| Formula | Symmetry | Case | Theory | net spin moment [μB/atom] | experiment |
|---|---|---|---|---|---|
| strontium cobalt arsenide SrCo2As2 | I4/mmm, #139 | +6.75% shear, axes [001] and [110] | DFT (PBEsol) | 0.17 | - |
| Sr2CrSO6 | I4/m, #87 | - | r2SCAN meta-GGA | 0.40 | - |
| cadmium chromium manganese oxide Cd2Cr2MnO8 | Cm, #8 | - | r2SCAN meta-GGA | 0.54 | - |
| lithium iron nitride Li3FeN2 | Ibam, #72 | - | DFT (PBEsol) | 0.12 | - |
| NiFI | - | 2D sheet | DFT (PBE) | 0.61 | - |
| Mn-Ga compound MnGa4 | Im-3m, #229 | -1% strain applied along the [110] axis | DFT (PBE) | 0.00 | - |
| VTaO4 | Cmmm | +1% biaxial strain in the (100) plane, other dimensions held | DFT-LDA | 0.33 | - |
| cubic perovskite BaRuO3 | - | - | DFT (PBEsol) | 0.29 | saturation moment per atom = 0.16 μB (3C cubic perovskite) |